formula; space group; case; method; remark; cell volume per atom [Å^3/atom]; experimental value
Fe5MnPd4; Cmmm; -; DFT-PBEsol; -; 13; -
monoclinic C2H7NS; Cc, No. 9; under 3 GPa; PET-OMat-S+D3(BJ) (machine-learned potential); -; 8; C2H7NS (Cc) at ambient pressure: volume = 9.54 Å³/atom (193 K, diffraction)
tetragonal ordered Ge0.875Si0.125; P-4m2, No. 115; +2% strain applied along the [100] axis; PET-OMAD-S (machine-learned potential); -; 23; -
tetragonal lead cadmium sulfide Pb6CdS7; I4/mmm, No. 139; -0.5% (001) biaxial strain; DFT-r2SCAN; -; 26; -
hexagonal niobium tin oxide Nb3SnO6; P6_322, No. 182; -; DFT-PBEsol; -; 14; -
trigonal BrLaNiO6; P312, No. 149; -; DFT-r2SCAN; "not the ground state; doubtful: two programs disagree under PBEsol"; 13; -
monoclinic ordered Sr0.5Ca1.5Si0.5Ge0.5; Pm, No. 6; -; DFT-PBEsol; -; 28; -
monoclinic ruthenium germanide RuGe; C2/m, No. 12; -1% strain applied along the [001] axis; PET-OMAD-S (machine-learned potential); -; 15; -
monoclinic niobium vanadium boride NbV7B8; C2, No. 5; +3% (001) biaxial strain; DFT-r2SCAN; -; 10; -
NiAs-type MgTe; -; +2% strain applied along the [11-20] axis; DFT-PBEsol; -; 26; unstrained MgTe (P63mc): volume = 33.00 Å³/atom (diffraction)
Lu3PdNi2; P4/mmm; +2% biaxial strain in the (100) plane; DFT-PBEsol; -; 18; -
bcc La; -; -; vdW-DF2; -; 41; La (Fm-3m): volume = 37.30 Å³/atom (diffraction)
trigonal CSi; P3m1, No. 156; -2% (11-20) biaxial strain; GFN1-xTB (tight binding); -; 11; unstrained CSi (R3m): volume = 10.33 Å³/atom (diffraction)
tetragonal AsIn3P2; I4/mmm, No. 139; -; AM05; -; 21; -
MoAs2; C2/m; -; PET-MAD-S 1.6 (machine-learned potential); -; 17; MoAs2 (C2): volume = 16.77 Å³/atom (diffraction)
eta-AuSn4; Ccce, No. 68; -; DFT-r2SCAN; -; 26; AuSn4 (Aea2): volume = 24.84 Å³/atom (diffraction)
tetragonal NbW intermetallic; I4_1/amd, No. 141; -; DFT-r2SCAN; -; 17; -
tetragonal CTe2; P4_2/mnm, No. 136; -; r²SCAN+D3(BJ); -; 36; -
orthorhombic molybdenum nickel boride MoNiB2; Pnma, No. 62; -; DFT-r2SCAN; -; 9; -
monoclinic Bi2In2Sb2Se9; C2/m, No. 12; -; r²SCAN+D3(BJ); -; 27; -
cubic YGa3 intermetallic; Pm-3m, No. 221; -; DFT-HSE06; -; 19; -
cubic C4H12Br4FeP; F-43m, No. 216; +2% (001) biaxial strain; HSE06+D3; -; 16; -
PtCo3Ni; R3m; +0.75% uniaxial strain along [010]; PET-OMat-S (machine-learned potential); -; 12; -
Hf4SiC3; P63/mmc; -; PET-OMAD-S (machine-learned potential); -; 14; -